| compound | symmetry | case | method | remark | result | measured |
|---|---|---|---|---|---|---|
| La1 Mn2 Si2(101) slab | I4/mmm, no. 139 | slab thickness = 7.5 Å | PBE | - | γ_surf 1.6 J/m^2 | - |
| GST124 (GeSb2Te4) | - | neutral Sb vacancy (V_{Sb}) (site 2 of 2) in a sheet, 28-atom simulation cell | r2SCAN | doubtful: the moment doesn't fit the electron count, so bands are partly filled on this k-mesh | total spin magnetic moment of the cell 0.778 μB; maximum local spin moment 0.119 μB | - |
| antimony tritelluride (Sb2Te3) | - | sheet | r2SCAN | - | ionization potential (IP) 5.2 eV | - |
| S1 Se2 Te1 Zn4(11-20) slab | P3m1, no. 156 | slab thickness = 10.2 Å | r2SCAN+rVV10 | - | electron affinity χ 3.6 eV | - |
| Hf1 O8 Sn3 | Pmmm, no. 47 | Zr incorporated on the Sn sublattice (Zr_{Sn}) (site 2 of 3), 1-in-6 replacement | PBE | - | calculated largest energy gap near the Fermi level 1.854 eV; calculated electronic gap between occupied and empty levels 1.854 eV | - |
| aluminum (Al) | - | (001) surface plane, slab thickness = 8.0 Å | PBE | - | electron work function 4.3 eV | work function = 4.41 eV (fcc, (001) face) |
| moganite (silicon dioxide) | - | (001) surface plane, slab thickness = 10.3 Å | LDA | - | γ_surf 2.5 J/m^2 | SiO2 (amorphous): mean surface energy = 0.259 J/m² (296 K, surface in air, HF solution calorimetry) |
| NbMo3S5Se3 | P3m1 | neutral Se vacancy (site 1 of 3), 36-atom cell | SCAN | - | average DOS within approximately ±0.4 eV of the Fermi level 0.226 states/eV per atom | - |
| rutile vanadium dioxide(100) slab | - | slab thickness = 11.3 Å | SevenNet-l3i5 (machine-learned potential) | - | γ_surf 0.9 J/m^2 | - |
| Al1 Ga5 P6 | P3m1, no. 156 | neutral Ga-on-P antisite (Ga_{P}) (site 2 of 6), 36-site supercell, all Δμ = 0 relative to the elemental phases | PBE | - | energy of formation 2.4 eV | - |
| Ag1 Cu1 Hg1 I4 | P222, no. 16 | - | PBE | - | unit-cell edge length a 6.272 Å; unit-cell edge length b 6.402 Å; c-axis length 6.515 Å | - |
| ThO2 | Fm-3m | N substituting for O, 1 in 16 | SevenNet-0 (machine-learned potential) | - | ΔE_sub 5.2 eV | - |
| As1 Bi1 Ga1 In1(11-20) slab | P3m1, no. 156 | slab thickness = 8.7 Å | HSE03 | - | electron affinity χ 3.6 eV | - |
| ordered CdSe0.25Te0.75 | Pm, no. 6 | - | PBE | - | volume 34 Å³ per atom | - |
| Ge1 N8 Si2 Sn2 Zr1 | Pm, no. 6 | - | MACE-MPA-0+D3(BJ) (machine-learned potential) | - | volume 14 Å³ per atom | - |
| Bi2 S1 Te2 | R-3m, no. 166 | sheet, 2-layer stack | PBEsol+D3(BJ) | - | electron affinity χ 4.6 eV | - |
| TiO2(B) | C2/m | - | PBEsol | - | volume 12 Å³ per atom | TiO2 (P42/mnm): volume = 10.41 Å³/atom (diffraction) |
| O6 Ru1 Sn1 Sr2 | I4/m, no. 87 | Ga incorporated on the Sn sublattice (Ga_{Sn}), 1-in-4 replacement | PBEsol | - | unit-cell edge length a 5.547 Å; c-axis length 8.061 Å; average of the 6 shortest interatomic distances from the doping site 2.004 Å; relative variation of the volume per atom -1.754 % | - |
| InGa4As3Sb2 | Imm2 | (010) surface, 8.5 Å film | PET-OMat-S (machine-learned potential) | - | γ_surf 0.4 J/m^2 | - |
| CaNiH3 | Pm-3m | Mg substituting for Ca, 1 in 8 | SevenNet-0 (machine-learned potential) | - | ΔE_sub 1.2 eV | - |
| Se | Pm-3m | - | LDA (VWN) | - | average DOS within approximately ±0.4 eV of the Fermi level 0.508 states/eV per atom | - |
| Al1 Ga1 La2 O6 | C2/m, no. 12 | - | PBEsol | doubtful | directionally averaged hole effective mass (harmonic mean) 1.492 m0 | - |
| ilmenite-type MnNiO3 | R-3, no. 148 | neutral Mn vacancy (V_{Mn}), 40-atom simulation cell | PBEsol | - | total spin magnetic moment of the cell 7 μB; maximum local spin moment 2.441 μB | - |
| Ge2CSi7 | P1 | Al substituting for Ge (site 2 of 2), 1 in 8 | PET-OMat-S (machine-learned potential) | - | ΔE_sub 0.7 eV | - |
| Mo1 S3 Se1 Ti1 | P3m1, no. 156 | - | PBE+D3(BJ) | doubtful | average DOS within approximately ±0.4 eV of the Fermi level 0.291 states/eV per atom | - |
| NaBa3Ru2O9 | P63/mmc | - | PBE | not the ground state | maximum local spin moment 1.128 μB | - |
| Co2 Pd1(10-10) slab | P-3m1, no. 164 | slab thickness = 4.6 Å | MACE-MPA-0 (machine-learned potential) | - | γ_surf 1.9 J/m^2 | - |
| Al1 Ga1 In1 Sb3 | P3m1, no. 156 | neutral Sb vacancy (V_{Sb}) (next to 3 Al and 1 Ga), 24-site supercell, all Δμ = 0 relative to the elemental phases | r2SCAN | doubtful: it includes the strain energy of another functional's geometry | energy of formation 3.5 eV | - |
| Ag2 Au1(10-11) slab | P-3m1, no. 164 | slab thickness = 12.0 Å | EAM (force field) | - | γ_surf 0.9 J/m^2 | - |
| In1 O3 Sc1(11-20) slab | R3c, no. 161 | slab thickness = 5.4 Å | PBEsol | - | mean nearest-neighbour distance 2.025 Å; geometric slab thickness excluding atomic radii 4.543 Å; closest atom–atom distance 1.905 Å | - |
| TiGeSi | C2/c | neutral Ge-on-Ti antisite, 36-atom cell, from the pure elements | r2SCAN | - | energy of formation 4.8 eV | - |
| CoNiSi4 | R-3m | - | r2SCAN | - | average DOS within approximately ±0.4 eV of the Fermi level 0.180 states/eV per atom | - |